First-principles data

| formula | space group | case | theory | result | experiment |
|---|---|---|---|---|---|
| cubic germanium(II) telluride | - | - | GGA-PBEsol | average volume per atom 25.6 Å3/atom | volume = 27.27 Å³/atom (diffraction) |
| TaW2Mo2C5 | P3m1 | +4.5% shear strain between [1-100] and [0001] | MACE-MPA-0 (machine-learned potential) | energy relative to the unstrained structure 8.389 meV per atom; σ_shear 5.684 GPa | - |